Calculated properties

We ran DFT (PBEsol) on La2PbGeO6 [P4/mmm] (remark: without LO-TO splitting) and found that its maximum zone-center phonon frequency (no LO-TO splitting) is 680 cm-1.
When ReMoO$_6$ [P2$_1$/m] is calculated with DFT (PBE), the min. Re–1NN distance is 1.805 angstrom and the longest Re bond length in the first coordination shell is 2.018 angstrom.
We ran TPSS on KLaTi2O6 [P4/mmm] (+3.6% shear strain between [100] and [001]) and found that its average electron effective mass is 0.62 m₀.
When CoPt$_3$Ni$_2$Si$_3$ [P3m1] is calculated with MACE-MPA-0 (machine-learned potential), the wavenumber of the lowest-lying optical phonon at the Brillouin zone centre (negative if imaginary) is 33.36 cm-1.
When B2 TiCu [Pm-3m] (started as P4/mmm) is calculated with MACE-MPA-0 (machine-learned potential), the volume is 14.6 Å3/atom. Experiment gives TiCu (P4/mmm) a volume of 14.08 Å³/atom (diffraction).
We ran DFT (PBE) on Ni$_2$CuSn [Amm2] (pressurized to 6 GPa) and found that its electronic density of states near the Fermi level (within about 0.2 eV) is 0.603 states/eV per atom.
We ran DFT (PBE) on Mn$_6$AuAlC$_2$ [P4/mmm] and found that its electronic density of states near the Fermi level (within about 0.2 eV) is 0.654 states/eV per atom, its spin polarization near the Fermi level is -9.59 % and its largest single-site spin moment (m$_{max}$) is 3.026 μB.
We ran DFT (PBE) on MgZnGa4N4F4 [F-43m] and found that its crystal density is 4.811 g/cm3, its mean NN distance is 2.001 angstrom, its lattice parameter along the a axis is 8.842 angstrom and its mean Ga-site bond distance (CN = 3) is 1.989 angstrom.
When GeBiSbS$_4$ [I$\bar{4}$m2] is calculated with DFT (LDA), the wavenumber of the lowest-lying optical phonon at the Brillouin zone centre (negative if imaginary) is -178.3 cm-1.
We ran DFT (PBEsol) on Sc3In2N5 [R-3m] (+2.4% biaxial strain in the (0001) plane, other dimensions held) and found that its mean NN distance is 2.292 angstrom, its min. N–1NN distance is 2.272 angstrom and its longest N bond length in the first coordination shell is 2.352 angstrom.
When Au$_4$V$_2$O$_7$ [P$\bar{3}$m1] is calculated with DFT (PBE) (remark: without LO-TO splitting), the maximum zone-center phonon frequency (no LO-TO splitting) is 881 cm-1.
We ran GW (G0W0 from PBE) on rock salt PbTe and found that its theoretical bandgap is 1.08 eV. In the lab, PbTe (Fm-3m) shows a band gap of 0.31 eV (rock salt, 300 K).
We ran DFT (PBEsol) on FeIr$_2$NbO$_8$ [Imm2] and found that its electronic density of states near the Fermi level (within about 0.4 eV) is 0.444 states/eV per atom, its spin polarization near the Fermi level is -19.97 % and its largest single-site spin moment (m$_{max}$) is 0.893 μB.
When ordered Hf$_{0.125}$Zr$_{0.75}$Ti$_{0.125}$N [P2/m] (uniaxially strained by -3% along [010]) is calculated with SevenNet-l3i5 (machine-learned potential), the E(ε) − E(0) is 10.39 meV per atom and the uniaxial stress σ (positive in tension) is -9.462 GPa.
We ran DFT (PBE) on Pd3Ni3Zn2N2 [P4mm] and found that its lattice parameter along the a axis is 3.978 angstrom, its c is 7.882 angstrom, its crystal density is 8.707 g/cm3 and its mean NN distance is 2.092 angstrom.
When ordered W$_{0.5}$Mo$_{0.5}$STe [Cm] ((100) biaxial strain, ε$_∥$ = +1.5%, ε$_⊥$ = 0) is calculated with rev-vdW-DF2, the average electron effective mass is 0.56 m₀.
When KLuSn$_2$O$_6$ [P4/mmm] is calculated with MACE-MPA-0 (machine-learned potential), the modulus of rigidity (Hill average) is 82.71 GPa, the Hill Young's modulus E$_H$ is 209.9 GPa, the elastic tensor component C$_{11}$ is 277.0 GPa, the elastic tensor component C$_{12}$ is 74.30 GPa, the elastic tensor component C$_{13}$ is 85.96 GPa and the elastic tensor component C$_{33}$ is 322.6 GPa.
We ran GFN1-xTB (tight binding) on Ge$_2$Si$_5$ [Imma] and found that its volume is 22.5 Å3/atom.
We ran DFT (r2SCAN) on ordered W$_{0.375}$Mo$_{0.625}$ [C2] (under biaxial strain of -2.4% in the (001) plane) and found that its electronic density of states near the Fermi level (within about 0.2 eV) is 0.504 states/eV per atom and its average of the two in-plane principal stresses (tension taken as positive) is -13.01 GPa.
We ran DFT (PBE) on xifengite (Fe$_5$Si$_3$) (under biaxial strain of +2% in the (0001) plane) and found that its volume is 11.7 Å3/atom. Experimentally, unstrained Fe5Si3 (P63/mcm) has a volume of 11.58 Å³/atom (diffraction).
We ran PET-OMAD-S (machine-learned potential) on ScInAl$_2$As$_4$ [P3m1] (under biaxial strain of +1.5% in the (0001) plane) and found that its E(ε) − E(0) is 3.518 meV per atom and its average of the two in-plane principal stresses (tension taken as positive) is 1.469 GPa.
When TiSiO$_4$ [P6$_3$] (constrained to the GeSiO$_4$ lattice) is calculated with r2SCANh, the theoretical bandgap is 5.65 eV.
We ran DFT (r2SCAN) on Fe$_3$Ni$_5$ [Pmm2] and found that its electronic density of states near the Fermi level (within about 0.2 eV) is 0.844 states/eV per atom, its spin polarization near the Fermi level is -68.90 % and its largest single-site spin moment (m$_{max}$) is 2.982 μB.
When WCrAlC [P6$_3$mc] is calculated with DFT (r2SCAN), the electronic density of states near the Fermi level (within about 0.2 eV) is 0.649 states/eV per atom.
When Sr$_2$SnTiO$_6$ [Pmm2] is calculated with DFT (PBE) (remark: without LO-TO splitting), the maximum zone-center phonon frequency (no LO-TO splitting) is 730 cm-1.
When CsCl-type AgCd is calculated with DFT (PBEsol) (remark: doubtful), the mean Fermi velocity ⟨v$_F$⟩ is 14.58 10⁵ m/s.
We ran DFT (PBE) on ordered Hf$_{0.25}$Zr$_{0.5}$Ti$_{0.25}$O$_2$ [I$\bar{4}$2m] and found that its lattice parameter along the a axis is 5.057 angstrom, its c is 10.52 angstrom, its crystal density is 6.626 g/cm3 and its mean NN distance is 1.987 angstrom.
When t-LaVO$_4$ (under biaxial strain of +3% in the (100) plane) is calculated with DFT (LDA), the volume is 15.3 Å3/atom. Experimentally, unstrained LaVO4 (P21/c) has a volume of 13.90 Å³/atom (293 K, diffraction).
When WS$_3$ [Pm$\bar{3}$m] (under biaxial strain of -1.2% in the (111) plane) is calculated with DFT (r2SCAN), the average of the two in-plane principal stresses (tension taken as positive) is -1.507 GPa.
We ran SevenNet-0 (machine-learned potential) on CrFePtAu [Pmm2] and found that its maximum zone-centre phonon frequency ω$_{max}$ of the modelled cell is 217.0 cm-1.
When ZnGeN2 [P21/c] (+2% uniaxial strain along [100]) is calculated with PET-MAD-S 1.6 (machine-learned potential), the E(ε) − E(0) is 2.800 meV per atom and the uniaxial stress σ (positive in tension) is 3.795 GPa.
When macedonite (PbTiO$_3$) is calculated with DFT (r2SCAN), the theoretical lowest direct band-gap energy E$_{dir}$ is 2.927 eV.